DFT results

r2SCAN predicts that AlZrSiN (P63mc) has a DOS within ~0.2 eV of EF of 0.548 states/eV per atom.
r2SCAN gives chromium monogermanide (P213) ((001) plane strained biaxially by +1.5%) a DOS within ~0.2 eV of EF of 0.493 states/eV per atom, a spin polarization near the Fermi level of -56.11 %, a largest single-site spin moment (m_max) of 2.087 μ_B, a strain-induced change in total energy of 5.364 meV/atom and a mean biaxial stress (tension positive) of 4.159 GPa.
LDA predicts that IrAgZn4Si2 (P-6m2) has a DOS within ~0.2 eV of EF of 0.293 states/eV per atom.
TM predicts that Y2Rh (R-3m) (on the lattice of La2Rh) has a DOS within ~0.2 eV of EF of 0.888 states/eV per atom and a Fermi-surface average of vF of 3.228 10⁵ m/s.
r2SCAN gives EuAgSeF (P4/nmm) (+3% axial strain in the [110] direction) a DOS within ~0.2 eV of EF of 2.374 states/eV per atom, a spin polarization near the Fermi level of 99.33 %, a largest single-site spin moment (m_max) of 6.809 μ_B, a strain-induced change in total energy of 3.581 meV/atom and a σ (uniaxial, tension positive) of 1.866 GPa.
TPSS predicts that ordered Mg0.5Cd0.5Cu (I4/mmm) (with the lattice vectors of MgAgCu2) has a DOS within ~0.2 eV of EF of 0.290 states/eV per atom and a Fermi-surface average of vF of 10.83 10⁵ m/s.
HSE06 predicts that SrAu2ZnGa intermetallic (I-4m2) has a DOS within ~0.2 eV of EF of 0.408 states/eV per atom.
WC predicts that YNiBi intermetallic (P63/mmc) (remark: doubtful: the k-mesh, or the interpolation on it, may be too coarse) has a DOS within ~0.2 eV of EF of 0.431 states/eV per atom.
PBEsol predicts that W2IrPt (Pmmm) has a DOS within ~0.2 eV of EF of 0.564 states/eV per atom, a Fermi-surface average of vF of 4.796 10⁵ m/s, a shear modulus (VRH average) of 192.4 GPa, an isotropic Young's modulus in the Voigt–Reuss–Hill (VRH) scheme of 486.1 GPa, an orientationally averaged unscreened plasma frequency of 5.826 eV and a directionally averaged resistivity–mean free path product of 9.539 10⁻¹⁶ Ω m².
LDA (VWN) gives the mercury tin selenide HgSnSe (Cmme) ((001) plane strained biaxially by +2%) a DOS within ~0.2 eV of EF of 0.125 states/eV per atom.
revTPSS gives Nb3Mo2Pd intermetallic (P4/mmm) a DOS within ~0.2 eV of EF of 0.914 states/eV per atom.
OFR2 predicts that CuTi2As3 (P-4m2) has a DOS within ~0.2 eV of EF of 0.530 states/eV per atom.
optB88-vdW predicts that MgZr2Rh (P4mm) (+1.5% uniaxial strain along [110], other dimensions held) has a DOS within ~0.2 eV of EF of 0.521 states/eV per atom, a Fermi-surface average of vF of 3.935 10⁵ m/s, a strain-induced change in total energy of 2.189 meV/atom and a σ (uniaxial, tension positive) of 2.403 GPa.
LDA predicts that Cu5Al intermetallic (F-43m) (with the lattice vectors of Cu5Sn) has a DOS within ~0.2 eV of EF of 0.420 states/eV per atom.
TPSS predicts that ordered Al0.5Ga0.5 (P-6m2) has a DOS within ~0.2 eV of EF of 0.425 states/eV per atom.
LDA predicts that ordered YW0.5Mo0.5 (P4mm) has a DOS within ~0.2 eV of EF of 0.918 states/eV per atom and a Fermi-surface average of vF of 3.491 10⁵ m/s.
PBEsol gives Ta4W5 intermetallic (P-3m1) a DOS within ~0.2 eV of EF of 0.606 states/eV per atom.
LAK gives Ca2FeCo3Si2P2 (C2) (+1.2% biaxial strain in the (001) plane) a DOS within ~0.2 eV of EF of 0.354 states/eV per atom.
vdW-DF3-opt1 gives Zr3S2Se2Te2 (P3m1) a DOS within ~0.2 eV of EF of 0.246 states/eV per atom.
Measurements on HfN (Fm-3m) find a plasma energy of 8.09 eV (film, 295 K, Drude-Lorentz fit to published optical spectra). PBEsol predicts that rock-salt HfN (Fm-3m) (+3.6% shear strain between [110] and [001]) has a DOS within ~0.2 eV of EF of 0.296 states/eV per atom, a Fermi-surface average of vF of 10.92 10⁵ m/s, an orientationally averaged unscreened plasma frequency of 9.205 eV, a directionally averaged resistivity–mean free path product of 6.659 10⁻¹⁶ Ω m², a strain-induced change in total energy of 5.096 meV/atom and a shear stress component of 4.052 GPa.
r2SCAN predicts that LaPtIn3 intermetallic (I4mm) ((001) plane strained biaxially by +2%) has a DOS within ~0.2 eV of EF of 0.459 states/eV per atom, a strain-induced change in total energy of -0.177 meV/atom and a mean biaxial stress (tension positive) of 0.172 GPa.
PBEsol gives SnPb3C2Ge2 (Pmm2) ((001) plane strained biaxially by -0.8%) a DOS within ~0.2 eV of EF of 0.291 states/eV per atom, a strain-induced change in total energy of 0.901 meV/atom and a mean biaxial stress (tension positive) of -0.655 GPa.
HISS gives MoSi2-type Cr2Al ((110) plane strained biaxially by +1.6%) a DOS within ~0.2 eV of EF of 0.383 states/eV per atom, a Fermi-surface average of vF of 5.530 10⁵ m/s, a strain-induced change in total energy of 8.431 meV/atom and a mean biaxial stress (tension positive) of 6.702 GPa.
r²SCAN+rVV10 gives the iridium carbide Ir2C (Pnnm) a DOS within ~0.2 eV of EF of 0.468 states/eV per atom.
optB86b-vdW predicts that Re2MoS4Se2 (P-6m2) has a DOS within ~0.2 eV of EF of 0.622 states/eV per atom and a largest single-site spin moment (m_max) of 0.000 μ_B.
LDA predicts that VRh intermetallic (Pm-3m) has a DOS within ~0.2 eV of EF of 1.708 states/eV per atom, a Fermi-surface average of vF of 2.921 10⁵ m/s, a spin polarization near the Fermi level of 33.07 % and a largest single-site spin moment (m_max) of 1.022 μ_B.
LDA gives Ba2CuAu intermetallic (P63/mmc) (-0.75% axial strain in the [1-100] direction) (remark: doubtful: this method may have relaxed the cell to another structure than the given one) a DOS within ~0.2 eV of EF of 0.530 states/eV per atom, a strain-induced change in total energy of -2.364 meV/atom and a σ (uniaxial, tension positive) of 0.423 GPa.
HSE06 predicts that VNb3 intermetallic (Fm-3m) has a DOS within ~0.2 eV of EF of 1.236 states/eV per atom and a Fermi-surface average of vF of 5.537 10⁵ m/s.
HSE06 gives YAg2Si2 (I4/mmm) a DOS within ~0.2 eV of EF of 0.173 states/eV per atom, a shear modulus (VRH average) of 57.47 GPa, an isotropic Young's modulus in the Voigt–Reuss–Hill (VRH) scheme of 145.2 GPa, an elastic constant C11 of 162.1 GPa, an elastic constant C12 of 68.89 GPa and an elastic constant C13 of 70.85 GPa.
HSE06+D3(BJ) predicts that Zr2SiAsTe2 (P-4m2) ((001) plane strained biaxially by +1.5%) (remark: doubtful: it relaxed to a cell whose proportions differ from the given one's by over 8%) has a DOS within ~0.2 eV of EF of 0.226 states/eV per atom, a strain-induced change in total energy of 3.260 meV/atom and a mean biaxial stress (tension positive) of 1.485 GPa.
WC gives ordered RhSn1.5Ge0.5 (Fmm2) a DOS within ~0.2 eV of EF of 0.416 states/eV per atom.
SCAN+rVV10 predicts that the tin lead silicide Sn3Pb3Si2 (P3m1) has a DOS within ~0.2 eV of EF of 0.205 states/eV per atom.